Calculated properties

Formula; Space group; Case; Theory; Remark; Result; measured
AgBS2; I-42d; -; AM05; -; hole eff. mass (directional harmonic avg.) 0.768 m0; -
AgAuNb; P63/mmc; -; r²SCAN-L; -; N(E) within ~0.2 eV of EF 0.290 states/eV per atom; -
O4SSe3Te4; Cm; -; rVV10; -; "hole eff. mass (directional harmonic avg.) 0.636 m0; maximum zone-centre vibrational frequency of the computational cell 556.7 cm-1; ΔH_mix relative to TeOSe (P21/m) and TeOS (P21/m) 1.350 meV/atom"; -
BaAg2Sn; R-3m; -; SevenNet-0 (machine-learned potential); -; minimum optical phonon frequency ω_min at the Γ point (imaginary modes negative) 37.77 cm-1; -
K2NiF4-type F4Rb2Zn; I4/mmm; -; GW (G0W0 from HSE06); -; computed electronic band gap 8.70 eV; -
CMo2Zr; P63/mmc; -; SCAN+rVV10; -; N(E) within ~0.2 eV of EF 0.693 states/eV per atom; -
AlCoNbNi; F-43m; -; HSE06; doubtful; V/N 13.4 Å^3/atom; -
La3Bi6SbAs2; C2/m; -; MVS; -; computed electronic band gap 0.00 eV; -
chalcopyrite ZnGeAs2; I-42d; +3.6% biaxial strain in the (110) plane; PBEsol; -; V/N 23.6 Å^3/atom; unstrained ZnGeAs2 (I-42d): volume 22.40 Å³/atom (diffraction)
ScTlSnBr6; P312; +1.5% uniaxial strain along [1-100]; r2SCAN; -; V/N 36.4 Å^3/atom; -
CsAuMgTe2; Cmme; -3% biaxial strain in the (010) plane; SevenNet-0 (machine-learned potential); -; V/N 37.4 Å^3/atom; -
AlInN4Sc2; Cm; -; r2SCAN; -; electron band mass 0.53 m0; -
CaNb2Pt2; I4/mmm; -; r2SCAN; -; V/N 20.7 Å^3/atom; -
As4GeHg2Si; I-4; -; mBEEF; -; enthalpy of formation -0.05 eV/atom; -
BiCaO3; R3; P = 5 GPa; PBEsol; without LO-TO splitting; maximum zone-center phonon frequency (no LO-TO splitting) 603 cm-1; -
Rb2NaZnF6; Fm-3m; -; HSE06; -; enthalpy of formation -2.39 eV/atom; -
Ir7Nb; Fm-3m; -; MACE-MPA-0 (machine-learned potential); -; bulk modulus K 394 GPa; -
InSr4Zn; P4/mmm; -2.4% uniaxial strain parallel to [001]; PBEsol; -; "N(E) within ~0.2 eV of EF 0.715 states/eV per atom; E_strain 1.653 meV/atom; uniaxial normal stress (compression negative) -0.625 GPa"; -
CaSb4Sr; P-1; under biaxial strain of +0.5% in the (001) plane; AM05; doubtful; N(E) within ~0.4 eV of EF 0.322 states/eV per atom; -
S5Te3TiW3; P3m1; -; rVV10; without LO-TO splitting; maximum zone-center phonon frequency (no LO-TO splitting) 396 cm-1; -
Ag3Cu2; C2/m; -; HSE06; -; enthalpy of formation 0.08 eV/atom; -
Sb3Al3N2As4; P3m1; -; revTPSS; -; N(E) within ~0.4 eV of EF 0.341 states/eV per atom; -
Cu3Au-type InPt3; -; -; rSCAN; -; V/N 16.2 Å^3/atom; volume 15.86 Å³/atom (diffraction)
KIF2; P63/mmc; -1.5% biaxial strain in the (10-10) plane; HSE06; without LO-TO splitting; maximum zone-center phonon frequency (no LO-TO splitting) 481 cm-1; -